Calculated properties

crystal  symmetry  case  theory  remark  result  experiment
Cs1 La1 Mo1 O5  P4/nmm, No. 129  -  AM05  doubtful  harmonic average of the effective mass of holes over crystal directions 2.813 m₀  -
zinc blende aluminium antimonide  -  -  PBE  -  V/N 30.3 Å^3/atom  volume = 28.86 Å³/atom (diffraction)
TiSiN2O  Cc  -  SevenNet-l3i5 (machine-learned potential)  -  V/N 14.4 Å^3/atom  -
F2 Nb1 Te1  P4/mmm, No. 123  -  WC  -  V/N 22.1 Å^3/atom  -
C1 I1 Y1  -  freestanding sheet, both in-plane lattice constants changed by +2.4%  LDA  -  electronic density of states near the Fermi level (within about 0.2 eV) 0.290 states/eV per atom; strain energy Es 6.683 meV/atom; mean normal membrane stress (tension positive) 2.325 N/m  -
chromium silicon tritelluride  R-3, No. 148  -  rev-vdW-DF2  -  magnetic moment per atom 0.60 Bohr magnetons per atom  saturation moment per atom = 0.572 μB (single crystal, 2 K, SQUID magnetometry)
alpha-Sr3P2O8  -  +2% axial strain in the [11-20] direction  LDA  -  calculated smallest valence-to-conduction band gap at the same k-point 5.574 eV  -
Hg1 Mg1 Se2  P3m1, No. 156  -0.75% axial strain in the [1-100] direction  SevenNet-l3i5 (machine-learned potential)  -  V/N 28.9 Å^3/atom  -